Simulation summary

With r2SCAN+U, we obtain for Li4CoF7 [No. 216] a net magnetic moment μ of 0.00 Bohr magnetons per atom. Calculations on Ti3VGa4 [No. 123] with PBE yield a calculated energy band gap of 0.00 eV. With r2SCAN, we obtain for Heusler LuAu2In a volume per atom of 20.2 Å^3/atom. Experiment gives it a volume of 19.84 Å³/atom (diffraction). With r2SCAN, we obtain for KCl3 [No. 123] a volumetric mass density of 1.88 g/cm³ and an atomisation energy per atom of 2.33 eV atom⁻¹. Calculations on Ta5Pd4Si4 [No. 87] with PBE yield an enthalpy of formation of -0.59 eV atom⁻¹. Calculations on AgCo2SeCl3 [P2221] with r2SCAN yield a formation energy with respect to competing phases of 62 meV atom⁻¹. Calculations on YBe2B2 [No. 139] with r2SCAN yield a volumetric mass density of 4.06 g/cm³, a formation energy with respect to competing phases of 105 meV atom⁻¹, an atomisation energy per atom of 5.18 eV atom⁻¹ and a DOS at the Fermi level of 0.20 per eV per atom. Calculations on Tl2Cu2SiSe4 [No. 5] with r2SCAN+rVV10 yield a net magnetic moment μ of 0.00 Bohr magnetons per atom. With r2SCAN, we obtain for CdSO3 [No. 14] an enthalpy of formation of -1.35 eV atom⁻¹. Calculations on BaAu7As [No. 59] with r2SCAN yield a bulk modulus of 92 GPa. Calculations on SrSiOS2 [No. 19] with r2SCAN yield a volumetric mass density of 3.10 g/cm³, a formation energy with respect to competing phases of 52 meV atom⁻¹ and an atomisation energy per atom of 5.17 eV atom⁻¹. Calculations on KBe2(BO3)Cl2 [R32] with r2SCAN+rVV10 yield a net magnetic moment μ of 0.00 Bohr magnetons per atom.